Calculated properties

In the lab, BaO3Ti (P4mm) shows a volume of 12.86 Å³/atom (diffraction). Calculations on tetragonal perovskite BaO3Ti with optB88-vdW yield a cell volume per atom of 13.4 Å^3/atom. Calculations on wolframite NiO4W (uniaxial [001] strain of -1.2%) with HSE06 yield a net magnetization of 0.33 Bohr magnetons per atom. Calculations on orthorhombic BCoFe in Ima2, No. 46 with PBEsol yield a cell volume per atom of 8.5 Å^3/atom. With PBE, we obtain for tetragonal HLi4N in I41/a, No. 88 ((100) biaxial strain, ε = +2%) an electron effective mass m* of 0.48 m_e.